Simulation summary

At the PBEsol level, NiGe [F-43m] shows a formation energy of 0.3 eV per atom. At the PBE level, monoclinic Ag1 Cu1 S2 [P2_1/c] shows a lattice constant a of 5.599 Å, a lattice constant c of 6.089 Å, a density of 4.959 g/cm³, a mean distance to the nearest neighbour of 2.319 Å, a β of the conventional cell of 102.1 ° and a shortest distance from S to its first shell of neighbours of 2.273 Å. At the PBE level, HfTiO4 [P-421m] (+1% uniaxial strain along [100]) shows a lattice constant c of 6.193 Å, a density of 6.858 g/cm³, a mean distance to the nearest neighbour of 1.986 Å, a shortest distance from O to its first shell of neighbours of 1.948 Å, a longest distance from O to its first shell of neighbours of 2.093 Å and a mean transverse strain of -0.357 %. Measurements on unstrained HfTiO4 (Pbcn) find a density of 7.21 g/cm³. At the PET-OMat-S (machine-learned potential) level, chalcopyrite CdSnAs2 [I-42d] shows a volume of 30 Å³ per atom. At the GFN1-xTB (tight binding) level, 4H-SiC [P63mc] (-2.4% biaxial strain in the (0001) plane) shows a mean electron effective mass of 0.52 electron masses. Experiment gives unstrained SiC (4H, P63mc) an electron mass of 0.36 m_e (300 K). At the GFN1-xTB (tight binding) level, monoclinic Mo2 S3 Se1 [P2_1/m] (+1.5% uniaxial strain along [010]) (remark: doubtful: it relaxed to a cell whose proportions differ from the given one's by over 8%) shows a theoretical band gap of 1.0 eV. Measurements on Mo2 S3 Se1 (alloy, P63/mmc) find an optical gap of 1.79 eV (1 layer, photoluminescence). At the LAK level, monoclinic Hf1 Nb2 O8 Ti1 [Pm] (at 2 GPa) shows a density of states within about 0.4 eV of the Fermi level of 0.426 states/eV per atom. According to LDA, monoclinic Mo3 Se1 Te7 W1 [Pm] (remark: doubtful: it includes the strain energy of another functional's geometry) has a formation energy of -0.3 eV per atom. At the LAK level, In2SbBi [P4mm] (at 6 GPa) shows a density of states at the Fermi level of 0.326 states/eV per atom. According to PBE+D3(BJ), monoclinic S3 Se1 Sn2 [Cm] has a volume of 23 Å³ per atom. At the PET-MAD-S 1.6 (machine-learned potential) level, trigonal C2 Si1 Zr1 [P3m1] shows an elastic constant C44 of 40.82 GPa, a Poisson's ratio (Hill average) of 0.307, a longitudinal speed of sound in a polycrystal of 7.632 km/s, a transverse speed of sound in a polycrystal of 4.031 km/s and an elastic Debye temperature of 565.0 K. At the GW (G0W0 from PBE) level, Mg3Sb2 [P-3m1] (+1% biaxial strain in the (11-20) plane) shows a theoretical smallest direct gap of 1.661 eV. At the PBE level, L12 LaPd3 [Pm-3m] (-3% biaxial strain in the (001) plane) (remark: doubtful) shows a density of states within about 0.2 eV of the Fermi level of 0.259 states/eV per atom. According to WC, V2SiGe [Pmmm] (remark: doubtful: it includes the strain energy of another functional's geometry) has a formation energy of -0.2 eV per atom. According to PBEsol, orthorhombic Fe1 O4 V1 [Cmmm] has a net magnetic moment of 0.3 μB per atom. According to r2SCAN, a sheet of SnO has an electron affinity of 2.3 eV.